Calculated properties

compound  space group  theory  result  lab value
CuSO$_{4}$  Pnma, #62  GGA-PBEsol  ε$_{∞}$ 8.36  -
CdI2-type ZrSe$_{2}$  -  r2SCAN0  ΔH$_{f}$ -1.70 eV/atom  -
marcasite-type RuAs2  Pnnm  r2SCAN0  atomic volume 16.4 Å3/atom  volume = 16.61 Å³/atom (diffraction)
pyrite-type OsSe$_{2}$  -  r2SCAN+D3  computed electronic band gap 0.00 eV  -